First-principles data

| compound | space group | case | functional | remark | result | expt. |
|---|---|---|---|---|---|---|
| Mg6InGa5 | C2/m, monoclinic | neutral Ga monovacancy (site 3 of 3), periodic cell with 24 atoms | HSE06 | - | density of electronic states g(E) within roughly 0.4 eV on either side of the Fermi level 0.332 states/eV per atom | - |
| CsKIn3 | I4/mmm, tetragonal | - | r²SCAN | doubtful: it includes the strain energy of another functional's geometry | E_f -0.27 eV atom⁻¹ | - |
| AlP3 | - | (10-11) film, about 10 Å thick, with Ga for the outermost Al | r²SCAN | - | IP 4.78 eV | - |
| orthorhombic copper metagermanate | - | Na at the Ge position, 1 in every 6 substituted | r²SCAN+D3(BJ) | not the ground state | cell length a 8.042 Å; lattice parameter b 2.953 Å; unit cell dimension c 4.765 Å; mean dopant–neighbour distance over the 4 closest atoms 2.122 Å; change in cell volume per atom -3.611 % | - |
| Mo2Ru3Co2 | P3m1, trigonal | Ni at the Co position (site 4 of 4), dopant: Ni, 25% | HSE12 | - | density of electronic states g(E) within roughly 0.4 eV on either side of the Fermi level 0.545 states/eV per atom; spin polarization P close to the Fermi level -6.53 %; total spin moment per cell 9.158 μB; largest local spin magnetic moment μ_spin 2.384 μB | - |
| Ti2Sn | P63/mmc | Li substituting for Sn, 1 in 12 | r²SCAN | - | density of electronic states g(E) within roughly 0.4 eV on either side of the Fermi level 0.864 states/eV per atom | - |
| tetragonal SrCuO2 | - | - | EV93 | - | density of electronic states g(E) within roughly 0.4 eV on either side of the Fermi level 0.193 states/eV per atom | - |
| RhAg8(001) | I4/mmm, tetragonal | film thickness 6.1 Å | PET-OMAD-S (machine-learned potential) | - | surface energy per unit area 1.29 J/m² | - |
| Ni5Ge2 | Cccm, orthorhombic | - | LDA | - | density of electronic states g(E) within roughly 0.4 eV on either side of the Fermi level 0.704 states/eV per atom | - |
| Ba2CaPbSe4 | P2/m, monoclinic | - | PBEsol | doubtful | hole conductivity effective mass (directional harmonic mean) 0.552 m_0 | - |
| ordered Mg0.4Zn0.6Se | I-4m2, tetragonal | - | r²SCAN+D3(BJ)-ATM | - | conduction-band effective mass 0.16 m_0 | - |
| CuAl7 | P1, triclinic | neutral C in an interstitial position, periodic cell with 32 atoms | HSE06 | - | density of electronic states g(E) within roughly 0.4 eV on either side of the Fermi level 0.311 states/eV per atom | - |
| Sr2Ni3 | P-3m1 | (10-10) surface, 3.5 Å film | r²SCAN+rVV10 | - | density of electronic states g(E) within roughly 0.2 eV on either side of the Fermi level 0.808 states/eV per atom; spin polarization P close to the Fermi level -53.64 %; largest local spin magnetic moment μ_spin 0.681 μB | - |
| InNbO4 | C2/m | - | HSE06 | - | volume per atom 14.2 Å3/atom | InNbO4 (P2/c): volume = 11.96 Å³/atom (diffraction) |
| lithium triniobate (LiNb3O8) | Cmcm, orthorhombic | Pb at the Li position, 1 in every 4 substituted | r²SCAN | - | ΔE_sub 2.36 eV | - |
| Ta2CrC3 | P-3m1, trigonal | - | PBEsol | - | density of electronic states g(E) within roughly 0.4 eV on either side of the Fermi level 0.478 states/eV per atom; spin polarization P close to the Fermi level 25.93 %; largest local spin magnetic moment μ_spin 1.580 μB | - |
| AuCu3Sn2Bi2(11-20) | P3m1, trigonal | film thickness 8.6 Å | PET-OMat-S (machine-learned potential) | - | surface energy per unit area 0.60 J/m² | - |
| Cs2Ti2Te3Se | P1, triclinic | - | PBEsol | - | volume per atom 38.5 Å3/atom | - |
| BaMgAuZn | R3m | (11-20) surface, 7.0 Å film | r²SCAN+SOC | - | computed energy band gap 0.00 eV | - |
| CsRbI2Cl12 | R-3m, rhombohedral | - | r²SCAN | doubtful | conduction-band effective mass 0.72 m_0 | - |
| Co2Al3 | I4/mmm, tetragonal | - | HISS | - | computed energy band gap 0.00 eV | - |
| SnGe5(010) | P2_1/m, monoclinic | film thickness: 8.2 Å, termination: H | HISS | - | computed energy band gap 1.72 eV | - |
| HfTiSi(100) | P4/nmm, tetragonal | film thickness 11.2 Å | PBEsol | - | work function φ 3.94 eV | - |
| FeRhNi6 | P-6m2, hexagonal | - | r²SCAN | - | cell length a 5.033 Å; unit cell dimension c 4.087 Å | - |